## LiV2O4 (C2/m)
r2SCAN+U results
largest atomic moment: 1.33 μB
magnetisation: 0.48 T
lead of parallel spins over the best other order: 25 meV per magnetic atom

## CaRu3B2 (P6/mmm)
r2SCAN meta-GGA results
remark: the magnetic order is undecided
largest atomic moment: 0.45 μB
magnetisation: 0.24 T
size of the spin polarisation at Fermi level: 48 %
lead of parallel spins over the best other order: 3 meV per magnetic atom

## Eu3AsCl3 (Pm-3m)
r2SCAN+rVV10 results
largest atomic moment: 6.83 μB
magnetisation: 1.19 T
size of the spin polarisation at Fermi level: 100 %
lead of parallel spins over the best other order: 22 meV per magnetic atom

## TlNp2O6 (P4bm)
r2SCAN meta-GGA results
remark: the magnetic order is undecided
largest atomic moment: 1.62 μB
magnetisation: 0.00 T
lead of parallel spins over the best other order: -0.1 meV per magnetic atom

## LiMn2F5 (P-1)
DFT (PBE) results
largest atomic moment: 4.17 μB
magnetisation: 0.00 T
lead of parallel spins over the best other order: -37 meV per magnetic atom

## SrLaNi10 (P6/mmm)
r2SCAN meta-GGA results
largest atomic moment: 0.56 μB
magnetisation: 0.30 T
size of the spin polarisation at Fermi level: 62 %
lead of parallel spins over the best other order: 13 meV per magnetic atom

## Ba3MgN (P63/mmc)
r2SCAN meta-GGA results
largest atomic moment: 0.10 μB
magnetisation: 0.03 T
size of the spin polarisation at Fermi level: 2 %
lead of parallel spins over the best other order: 64.6 meV per magnetic atom

## Eu2Ni3Si5 (Ibam)
DFT (PBE) results
largest atomic moment: 6.53 μB
magnetisation: 0.00 T
size of the spin polarisation at Fermi level: 0.0 %
lead of parallel spins over the best other order: -14 meV per magnetic atom

## NaRuTeO6 (P2/c)
r2SCAN+rVV10 results
largest atomic moment: 1.51 μB
magnetisation: 0.30 T

## CsMnAs (P4/nmm)
r2SCAN+rVV10 results
largest atomic moment: 4.09 μB
magnetisation: 0.00 T
lead of parallel spins over the best other order: -337 meV per magnetic atom
measured: ordered moment = 4.07 μB (powder, for Mn, 10 K, neutron diffraction)

## MnRhTe (F-43m)
r2SCAN+rVV10 results
largest atomic moment: 4.03 μB
magnetisation: 0.84 T
size of the spin polarisation at Fermi level: 66 %

## Zn3MnSe4 (P-43m)
r2SCAN meta-GGA results
largest atomic moment: 4.28 μB
magnetisation: 0.00 T
lead of parallel spins over the best other order: -10 meV per magnetic atom

## CrPt6Ga (Fm-3m)
DFT (PBE) results
largest atomic moment: 2.74 μB
magnetisation: 0.25 T
size of the spin polarisation at Fermi level: 35 %
lead of parallel spins over the best other order: 96 meV per magnetic atom

## YbYH3 (Fd-3m)
r2SCAN meta-GGA results
largest atomic moment: 0.25 μB
magnetisation: 0.16 T
size of the spin polarisation at Fermi level: 63 %
lead of parallel spins over the best other order: 10 meV per magnetic atom

## CaEuSi4 (I-4m2)
r2SCAN meta-GGA results
largest atomic moment: 6.72 μB
magnetisation: 0.00 T
size of the spin polarisation at Fermi level: 0.0 %
lead of parallel spins over the best other order: -4 meV per magnetic atom

## Na2Ac2V3O10 (I4mm)
r2SCAN+U results
remark: the magnetic order is undecided
largest atomic moment: 1.02 μB
magnetisation: 0.00 T
size of the spin polarisation at Fermi level: 0.0 %
lead of parallel spins over the best other order: -8 meV per magnetic atom

## manganese difluoride (I41/amd)
r2SCAN+U+rVV10 results
largest atomic moment: 4.25 μB
magnetisation: 0.00 T
lead of parallel spins over the best other order: -14 meV per magnetic atom
measured: MnF2 (rutile, P42/mnm): ordered moment = 5 μB (for Mn)

## Gd3(BO3)S3 (P-1)
r2SCAN meta-GGA results
remark: the magnetic order is undecided
largest atomic moment: 6.92 μB
magnetisation: 0.00 T
lead of parallel spins over the best other order: -2 meV per magnetic atom

## La2Co2Ni2P3 (I-4m2)
r2SCAN meta-GGA results
largest atomic moment: 0.94 μB
magnetisation: 0.00 T
size of the spin polarisation at Fermi level: 0.0 %
lead of parallel spins over the best other order: -1 meV per magnetic atom

## LaGdPdTe3 (Cmcm)
r2SCAN meta-GGA results
largest atomic moment: 7.02 μB
magnetisation: 0.47 T
lead of parallel spins over the best other order: 0.0 meV per magnetic atom

## AlRuO4 (P-421m)
r2SCAN meta-GGA results
largest atomic moment: 1.42 μB
magnetisation: 0.00 T
lead of parallel spins over the best other order: -139 meV per magnetic atom

## RuMoCl6 (C2)
r2SCAN+U+rVV10 results
remark: the magnetic order is undecided
largest atomic moment: 2.12 μB
magnetisation: 0.00 T
lead of parallel spins over the best other order: -1 meV per magnetic atom

## Ba2MnIrO6 (Fm-3m)
r2SCAN+U results
largest atomic moment: 4.13 μB
magnetisation: 0.17 T
lead of parallel spins over the best other order: -82 meV per magnetic atom

## SnTc2O6 (C2/m)
r2SCAN meta-GGA results
largest atomic moment: 1.13 μB
magnetisation: 0.00 T
lead of parallel spins over the best other order: -295 meV per magnetic atom

## NiNbF6 (P-1)
r2SCAN+U results
largest atomic moment: 1.73 μB
magnetisation: 0.00 T

## CoSe (P63mc)
r2SCAN+rVV10 results
largest atomic moment: 2.23 μB
magnetisation: 0.00 T
lead of parallel spins over the best other order: -190 meV per magnetic atom

## Mn5P2Te2 (P-3m1)
r2SCAN meta-GGA results
largest atomic moment: 4.32 μB
magnetisation: 0.00 T
size of the spin polarisation at Fermi level: 0.0 %
lead of parallel spins over the best other order: -297.5 meV per magnetic atom

## Hf4Fe2In3Sn2 (P2/m)
r2SCAN meta-GGA results
largest atomic moment: 1.58 μB
magnetisation: 0.00 T
size of the spin polarisation at Fermi level: 0.0 %
lead of parallel spins over the best other order: -7 meV per magnetic atom

## Heusler compound Ru2CrSi
DFT-LDA results
largest atomic moment: 1.93 μB
magnetisation: 0.00 T
lead of parallel spins over the best other order: -83 meV per magnetic atom

## K2TcBr6 (P4/mnc)
r2SCAN+rVV10 results
largest atomic moment: 2.20 μB
magnetisation: 0.00 T
lead of parallel spins over the best other order: -11 meV per magnetic atom

## GdAgCuI5 (P-1)
r2SCAN meta-GGA results
remark: the magnetic order is undecided
largest atomic moment: 7.00 μB
magnetisation: 0.27 T
lead of parallel spins over the best other order: 0.0 meV per magnetic atom

## NaCr2H5 (I4mm)
r2SCAN meta-GGA results
largest atomic moment: 2.30 μB
magnetisation: 0.00 T
size of the spin polarisation at Fermi level: 0.0 %
lead of parallel spins over the best other order: -317.5 meV per magnetic atom